DFT results

PET-OMat-S (machine-learned potential) predicts that Al2BInP4 (Pm, no. 6) has a mean atomic volume of 19.5 Å³ per atom.

bond-order (force field) predicts that ordered Cd0.5Zn0.5Te (P3m1, no. 156) has a mean atomic volume of 30.7 Å³ per atom.

PBEsol predicts that a Pb-on-Au substitution in gold(I) sulfide (Pn-3m, no. 224) (substituted fraction x = 1/16) (remark: doubtful: the cells may differ in a second way, such as a distortion that only some of them made, so their differences needn't come from the stated change) has a calculated largest energy gap near the Fermi level of 1.147 eV.

PBE gives S substituting for Te (next to 2 Hf and 1 Te) in a sheet of HfTe5 (10% S) a unit-cell edge length a of 3.955 Å, a unit-cell parameter b of 13.82 Å, a thickness between the outermost atoms of 5.237 Å, an average distance from the dopant site to its 3 nearest neighbors of 2.576 Å and a relative change in area per atom of -1.433 %.

PBEsol predicts that a Cl-on-C substitution in CN2Nb2W (P3m1, no. 156) (substituted fraction x = 1/4) (remark: doubtful: it includes the strain energy of another functional's geometry) has a ΔE_sub of 3.66 eV.

PBEsol gives the (10-10) facet of HfN3Zr2 (P-3m1, no. 164) (t_film = 8.3 Å) a density of electronic states g(E) within roughly 0.2 eV on either side of the Fermi level of 0.504 states/eV per atom.

AM05 gives the (100) facet of CrMnNb2P2 (Pmn2_1, no. 31) (t_film = 7.0 Å) a work function of 3.80 eV.

MACE-MPA-0 (machine-learned potential) gives an O-on-N substitution in CNZr2 (P4/mmm, no. 123) (substituted fraction x = 1/8) a ΔE_sub of -1.96 eV.

LDA predicts that a sheet of MoSeTe (P63mc) (1 layer) has a formation energy per atom of -0.45 eV/atom.

rSCAN gives neutral O at an interstitial site in rock-salt zirconium nitride (Fm-3m, no. 225) (calculated in a cell of 32 atoms) a density of electronic states g(E) within roughly 0.4 eV on either side of the Fermi level of 0.310 states/eV per atom.

PBEsol gives a Mn-on-Cu substitution in Cu3Ni (Pm-3m, no. 221) (dopant: Mn, 4.17%) a density of electronic states g(E) within roughly 0.4 eV on either side of the Fermi level of 0.499 states/eV per atom, a spin polarisation near the Fermi level of -4.73 %, a net magnetic moment of the simulation cell (spin only) of 4.432 μ_B and a highest spin magnetic moment among all atomic sites of 3.358 μ_B.

rSCAN predicts that the (11-20) surface of CdSnAs2 (R-3m) (4.0 Å film) has an IP of 5.33 eV.

PBEsol predicts that a neutral Te vacancy (next to 4 Cd) in Cd4MnTe5 (I-4, no. 82) (30-atom supercell, elemental reference states) has a formation enthalpy of 2.50 eV.

PBE+D3(BJ) gives a neutral Se vacancy in MoS3SeV (P3m1, no. 156) (calculated in a cell of 24 atoms) a density of electronic states g(E) within roughly 0.4 eV on either side of the Fermi level of 0.376 states/eV per atom, a spin polarisation near the Fermi level of -24.84 %, a net magnetic moment of the simulation cell (spin only) of 3.095 μ_B and a highest spin magnetic moment among all atomic sites of 0.707 μ_B.

r2SCAN+D3(BJ) predicts that GaSe (P-6m2) has a calculated largest energy gap near the Fermi level of 1.281 eV and a calculated gap between the highest occupied and lowest unoccupied levels of 1.281 eV. Measurements on GaSe (P-6m2) find a band gap of 1.94 eV (band-edge photoluminescence peak).

PBE predicts that the (100) facet of ordered Cd0.8Zn0.2Te (Imm2, no. 44) (t_film = 4.6 Å) has an avg. NN distance rNN of 2.715 Å, a slab thickness d between the centres of the outermost atoms of 2.938 Å and a smallest interatomic separation of 2.592 Å.

PET-OMat-S (machine-learned potential) predicts that the (100) surface of LaNiGa2 (Cmmm) (6.4 Å film) has a surface energy γ of 1.01 J/m^2.

PBEsol predicts that BaO6SrWZn (F-43m, no. 216) has a calculated density of 7.352 g/cm3, an avg. NN distance rNN of 2.122 Å, a unit-cell edge length a of 8.016 Å, a mean nearest-neighbour (NN) distance of barium for a coordination number of 12 of 2.835 Å and a mean nearest-neighbour (NN) distance of strontium for a coordination number of 12 of 2.835 Å.

PET-OMat-S (machine-learned potential) gives the (100) facet of GeSiW (I4mm, no. 107) (t_film = 4.9 Å) a surface energy γ of 2.00 J/m^2.

PBE+D3 gives a neutral Mg vacancy in ordered Mg0.5Zn0.5O (R-3m, no. 166) (calculated in a cell of 28 atoms) a net magnetic moment of the simulation cell (spin only) of 1.999 μ_B and a highest spin magnetic moment among all atomic sites of 0.192 μ_B.

r2SCAN gives a Cd-on-Al substitution (next to 12 Al) in Al3Cu (P4/mmm, no. 123) (substituted fraction x = 1/24) a ΔE_sub of 0.82 eV.

LDA gives the (110) facet of full-Heusler Co2MnSi (t_film = 3.9 Å) a density of electronic states g(E) within roughly 0.2 eV on either side of the Fermi level of 0.902 states/eV per atom, a spin polarisation near the Fermi level of 0.64 % and a highest spin magnetic moment among all atomic sites of 3.671 μ_B.

LDA predicts that the (110) surface of Cr2In (I4/mmm) (8.5 Å film) (remark: doubtful: it includes the strain energy of another functional's geometry) has a surface energy γ of 1.76 J/m^2.

HSE06@PBE gives a sheet of Sb2S3 (Pnma) (1 layer) (remark: doubtful: the step to a band edge, which was taken from another method's bands, may not hold here) a calculated band gap of 1.79 eV. Experimentally, bulk Sb2S3 (orthorhombic stibnite, Pnma) has a band gap of 1.7 eV (single crystal, optical absorption).